PBEsol gives Y5Sb3 in P63/mcm (uniaxial [1-100] strain of +2%) a mean atomic volume of 27 Å3/atom.

PET-OMat-S (machine-learned potential) predicts that MnFe3 in C2/m (remark: doubtful) has a mean atomic volume of 11 Å3/atom.

LDA gives SnMoS2Se2 in Cm a mean atomic volume of 21 Å3/atom.

PBEsol gives CoPtPdNi in Pm ((001) in-plane biaxial strain of -1%) a mean atomic volume of 13 Å3/atom.

PBE gives NaAgSc2S4 in C2/m (P = 1 GPa) a mean atomic volume of 20 Å3/atom.

PET-OMat-S (machine-learned potential) predicts that Be3CoO4 in I-42m has a mean atomic volume of 8 Å3/atom.

SevenNet-l3i5 (machine-learned potential) gives AuBiSSe in R3m (P = 3 GPa) a mean atomic volume of 29 Å3/atom.

r²SCAN predicts that lanthanum aluminum oxide in I4/mcm has a mean atomic volume of 11 Å3/atom. In the lab, LaAlO3 (Pm-3m) shows a volume of 11.08 Å³/atom (diffraction).

PBE predicts that zinc-blende indium(III) arsenide in F-43m has a mean atomic volume of 30 Å3/atom. Experimentally, it has a volume of 27.79 Å³/atom (diffraction).

PET-MAD-S 1.6 (machine-learned potential) gives ZnGeN2 in P3m1 a mean atomic volume of 12 Å3/atom. As measured, ZnGeN2 (Pna21) has a volume of 11.40 Å³/atom (diffraction).

SevenNet-l3i5 (machine-learned potential) gives BaCuTeF in P4/nmm a mean atomic volume of 23 Å3/atom.

MACE-MPA-0 (machine-learned potential) gives ordered NiGe0.5Si0.5 in Pmm2 (uniaxial [100] strain of +3%) a mean atomic volume of 12 Å3/atom.

PBEsol gives GaAlN2 in P-6m2 a mean atomic volume of 10 Å3/atom.

PET-OMat-S+D3(BJ) (machine-learned potential) predicts that hexagonal Li3Sb in P63/mmc has a mean atomic volume of 18 Å3/atom. Experimentally, it has a volume of 19.88 Å³/atom (diffraction).

GFN1-xTB (tight binding) gives ordered Sn0.2Si0.8C in I-4m2 a mean atomic volume of 12 Å3/atom.

rigid-ion Morse (force field) gives ordered Sn0.5Si0.5O2 in Cmmm (P = 6 GPa) a mean atomic volume of 10 Å3/atom.